Simulation summary

GW (G₀W₀@PBE) predicts that monoclinic TiRuO3 (Cc, No. 9) has a computed E_gap of 1.36 eV.

r²SCAN predicts that tetragonal ZrGeO4 (I-4m2, No. 119) has a computed E_gap of 3.61 eV.

GW (G₀W₀@LDA) gives tetragonal ZnSe (P4/nmm, No. 129) a computed E_gap of 2.36 eV. In experiments on ZnSe (F-43m), the band gap is 2.7 eV (p-type).

HSE06 predicts that monoclinic Sc5InN6 (P2/m, No. 10) (biaxially strained by +2.4% in the (001) plane, cell otherwise fixed) has a computed E_gap of 1.52 eV.

HSE06 predicts that rock salt ScN (-0.75% biaxial strain parallel to (001)) has a computed E_gap of 0.87 eV. In experiments on unstrained ScN (rock salt, Fm-3m), the band gap is 1.2 eV (ARPES).

LDA gives trigonal SnPt2Se6 (P-3m1, No. 164) (+3% biaxial strain parallel to (0001)) a computed E_gap of 0.00 eV.

HSE06@PBE predicts that Ge5Si3 (Pmm2) (-0.75% uniaxial strain along [100]) (remark: doubtful: the k-points may have missed a band edge, or a crossing of bands) has a computed E_gap of 1.04 eV.

GW (G₀W₀@PBE) predicts that cubic CaSnO3 has a computed E_gap of 3.98 eV. Experimentally, CaSnO3 (Pnma) has an optical gap of 4.44 eV (at an unstated temperature).

HSE06 predicts that orthorhombic ordered Si0.5Sn0.5 (Pmma, No. 51) (remark: doubtful: the step to a band edge, which was taken from another method's bands, may not hold here) has a computed E_gap of 0.00 eV.

GGA-PBEsol gives orthorhombic Pb2ZrTiO6 (Pmm2, No. 25) (initialized in orthorhombic Pmm2) a computed E_gap of 2.22 eV.

GGA-PBE gives TiNbV2N4 (P3m1) (-1.5% biaxial strain in the (0001) plane) a computed E_gap of 0.00 eV.

GW (G₀W₀@PBE) predicts that trigonal ordered Ga0.5Al0.5N (P3m1, No. 156) (+2% uniaxial deformation along [0001]) has a computed E_gap of 3.93 eV.

GW (G₀W₀@PBE) gives GeS2 (P42/nmc) a computed E_gap of 2.17 eV. In experiments on GeS2 (phase not stated), the band gap is 3.4 eV.

HSE06@PBE gives trigonal HfSnS2Se2 (P3m1, No. 156) a computed E_gap of 0.87 eV.

GGA-PBEsol gives monoclinic Au3Cu3Sn2 (Pm, No. 6) a computed E_gap of 0.00 eV.

GGA-PBEsol predicts that tetragonal ScTiCu2 (P4/mmm, No. 123) (-2.4% biaxial strain parallel to (001)) has a computed E_gap of 0.00 eV.